Calculated properties

## half-Heusler MnPtSn, 3 GPa
PW91 results
DOS within ~0.2 eV of EF: 0.594 states/eV per atom
mean Fermi velocity ⟨vF⟩: 5.104 10⁵ m/s
spin polarization P close to the Fermi level: -17.00 %
maximum site-projected spin moment: 3.549 Bohr magnetons
expt.: MnPtSn (cubic half-Heusler, F-43m) at ambient pressure: ordered moment 3.52 μB (for Mn, 2 K, powder neutron diffraction)

## W3Re [Immm], -0.8% uniaxial strain along [010]
SCAN results
DOS within ~0.2 eV of EF: 0.580 states/eV per atom
mean Fermi velocity ⟨vF⟩: 6.732 10⁵ m/s